wurtzite copper monoiodide (-0.8% uniaxial strain along [0001]) was studied in GFN1-xTB (tight binding), where its energy difference ΔE with respect to the unstrained lattice equals 0.405 meV/atom and its stress along the uniaxial loading direction (positive for tension) equals -0.540 GPa.

Ba2ZrPbO6 (P4/mmm) (+1.2% biaxial strain in the (001) plane) was studied in DFT (PBEsol) (remark: without LO-TO splitting), where its highest-frequency Γ mode without LO–TO splitting equals 706 cm-1.

Cd3SSeTe (Cc, no. 9) was studied in DFT (PBE), where its crystallographic density D_x equals 5.233 g/cm^3, its average nearest-neighbor distance equals 2.640 Å, its unit-cell edge length a equals 7.643 Å, its lattice parameter b equals 13.27 Å, its c equals 7.641 Å and its lattice angle β of the conventional cell equals 109.4 deg.

Within WC, B2 PtTi is found to have a computed band gap of 0.00 eV.

C4Ta3W (C2/c, no. 15) was studied in DFT (r2SCAN), where its DOS near E_F (about ±0.4 eV) equals 0.298 states/eV per atom and its E − E(C2/m order, 46% unlike pairs) equals 5.858 meV/atom.

Experimentally, SiO2 (P3121) has a band gap of 8.6 eV (XPS valence edge plus core-level electron energy loss onset). SiO2 (P3121) was studied in HSE06@PBE, where its computed band gap equals 7.87 eV.

Co3Si4W (R3, no. 146) was studied in SevenNet-l3i5 (machine-learned potential) (remark: without LO-TO splitting), where its highest-frequency Γ mode without LO–TO splitting equals 440 cm-1.

Within DFT-LDA, B2NP (P3m1, no. 156) is found to have an average volume per atom of 8.5 Å^3/atom.

AlNbO4 (aluminum orthoniobate) (Cmmm, no. 65) (+1% uniaxial strain along [001]) was studied in DFT (r2SCAN), where its energy difference ΔE with respect to the unstrained lattice equals 1.223 meV/atom and its stress along the uniaxial loading direction (positive for tension) equals 3.902 GPa.

Within SCAN, B2GaN4Sc (P-42m, no. 111) (+0.8% uniaxial strain along [110]) is found to have a computed smallest valence-to-conduction band gap at the same k-point of 3.009 eV.

Within GFN1-xTB (tight binding), zinc-blende boron monophosphide (+3% uniaxial strain along [111], other dimensions held) is found to have an energy difference ΔE with respect to the unstrained lattice of 11.97 meV/atom and a stress along the uniaxial loading direction (positive for tension) of 10.37 GPa.

ZrMoC2 (P4/mmm) (+0.75% uniaxial strain along [001]) was studied in DFT (PBEsol), where its DOS near E_F (about ±0.2 eV) equals 0.420 states/eV per atom, its ⟨v_F⟩ equals 6.311 10⁵ m/s, its energy difference ΔE with respect to the unstrained lattice equals 1.162 meV/atom and its stress along the uniaxial loading direction (positive for tension) equals 4.326 GPa.

BaCaTi2O6 (P4mm) (+1.5% biaxial strain in the (001) plane) was studied in HSEsol, where its computed smallest valence-to-conduction band gap at the same k-point equals 3.802 eV.

A sheet of CrTe2 was studied in PW91 (remark: not the ground state), where its DOS near E_F (about ±0.2 eV) equals 0.661 states/eV per atom, its spin polarisation near the Fermi level equals 70.71 % and its largest on-site spin moment equals 2.629 Bohr magnetons.

NiPdSi2 (Pmn2_1, no. 31) (-3.6% biaxial strain in the (010) plane) was studied in DFT (PBEsol), where its average volume per atom equals 12.9 Å^3/atom.

AlGaIn2O6 (R3, no. 146) (-2.25% uniaxial strain along [1-100]) was studied in MACE-MPA-0 (machine-learned potential), where its energy difference ΔE with respect to the unstrained lattice equals 4.280 meV/atom and its stress along the uniaxial loading direction (positive for tension) equals -5.570 GPa.